First-principles data

MgGeN2 (R3m), +2% biaxial strain in the (10-10) plane; HSE06; theoretical band gap 1.3 eV; vs experiment: MgGeN2 (Pna21): band gap = 4.28 eV (film, optical transmittance)
CaPdSn (P4/nmm); HSE06; lowest optical phonon at the zone centre (negative if imaginary) 43.46 cm⁻¹
ordered Mg<sub>0.4</sub>Cd<sub>0.2</sub>Zn<sub>0.4</sub>O (#160); MACE-MPA-0 (machine-learned potential) (remark: without LO-TO splitting); highest zone-center phonon 556 cm⁻¹
CaLi2SiSTe3 (Cm); HSE06; volume 27 Å³ per atom
KHClI (#6); HSE06; theoretical band gap 4.9 eV
VIr2Rh (P4/mmm), +2% biaxial strain in the (110) plane, other dimensions held; GGA-PBEsol (remark: without LO-TO splitting); highest zone-center phonon 201 cm⁻¹
ordered Hg<sub>0.25</sub>Zn<sub>0.75</sub>Se<sub>0.25</sub>Te<sub>0.75</sub> (#160), at a pressure of 3 GPa; r²SCANh; theoretical smallest direct gap 0.862 eV
TiNbIr<sub>6</sub> (#123); OFR2; volume 14 Å³ per atom